Calculations on Ni3SO6 (R3) with MACE-MPA-0 (machine-learned potential) (remark: not the ground state) yield a lowest optical phonon frequency at Γ (imaginary shown as negative) of 178.6 cm⁻¹.

With MACE-MPA-0 (machine-learned potential), we obtain for Pb3C2Ge (Cm) a B0 of 56 GPa.

Experiment gives V2O5 (Pmmn) a volume of 12.65 Å³/atom (diffraction). Calculations on vanadia (I4/mmm) with PBEsol yield a mean atomic volume of 15 Å^3/atom.

With PET-OMat-S (machine-learned potential), we obtain for FeTaO4 (P21/c) (-1.2% uniaxial strain along [100]) a mean atomic volume of 11 Å^3/atom.

Calculations on Cu4In7Sb (R3m) with SevenNet-0 (machine-learned potential) yield a formation enthalpy of 0.0 eV atom⁻¹.

Experimentally, unstrained MgTe (F-43m) has a band gap of 3.5 eV (quoted in the Experimental column of Table 1). Calculations on NiAs-type magnesium telluride (P63/mmc) ((10-10) biaxial strain, ε∥ = +2%, ε⊥ = 0) with GW (G0W0 from PBE) yield a computed lowest direct band-gap energy E_dir of 2.845 eV.

Calculations on MnMgSe2 (R3m) with PBEsol (remark: not the ground state) yield a net magnetic moment μ of 1.2 Bohr magnetons per atom.

Calculations on CoPd (R-3m) (pressure: 3 GPa) with SevenNet-0 (machine-learned potential) yield a mean atomic volume of 13 Å^3/atom.

Calculations on GaBN2 (P3m1) (-0.8% biaxial strain in the (0001) plane) with MACE-MPA-0 (machine-learned potential) yield a ΔE vs. the undeformed cell of 1.647 meV atom⁻¹ and an average in-plane stress (tensile positive) of -3.884 GPa.

With SevenNet-0 (machine-learned potential), we obtain for PbSnTe2 (R-3m) a mean atomic volume of 34 Å^3/atom.

With EAM (force field), we obtain for TiTa (Cmmm) (-2.4% [100] uniaxial strain, lateral dimensions fixed) a lowest optical phonon frequency at Γ (imaginary shown as negative) of 67.93 cm⁻¹.

As measured, SiC (P63mc) has a formation enthalpy of -65.2 kJ/mol, or -0.338 eV/atom (6H, 298 K). Calculations on moissanite-6H (silicon carbide) (initialized in form 2 of P63mc) with r²SCAN (remark: doubtful: it includes the strain energy of another functional's geometry) yield a formation enthalpy of -0.4 eV atom⁻¹.

Calculations on pre-perovskite lead titanium oxide (I4/m) (+2% [001] uniaxial strain, lateral dimensions fixed) with PBE yield a computed lowest direct band-gap energy E_dir of 2.337 eV.

Calculations on Mg2GaVP4 (I-4) ((100) biaxial strain, ε∥ = +2%, ε⊥ = 0) with r²SCAN yield a ΔE vs. the undeformed cell of 7.942 meV atom⁻¹ and an average in-plane stress (tensile positive) of 2.778 GPa.

With r²SCAN, we obtain for BaAlSn (P-6m2) (keeping the BaAlGe lattice) a mean nearest-neighbour distance of 2.879 Å and an average distance from the Sn site to its 3 nearest neighbors of 2.510 Å.

Calculations on YMn4As12 (Im-3) with PBE yield a maximum site-projected spin moment of 1.530 μB.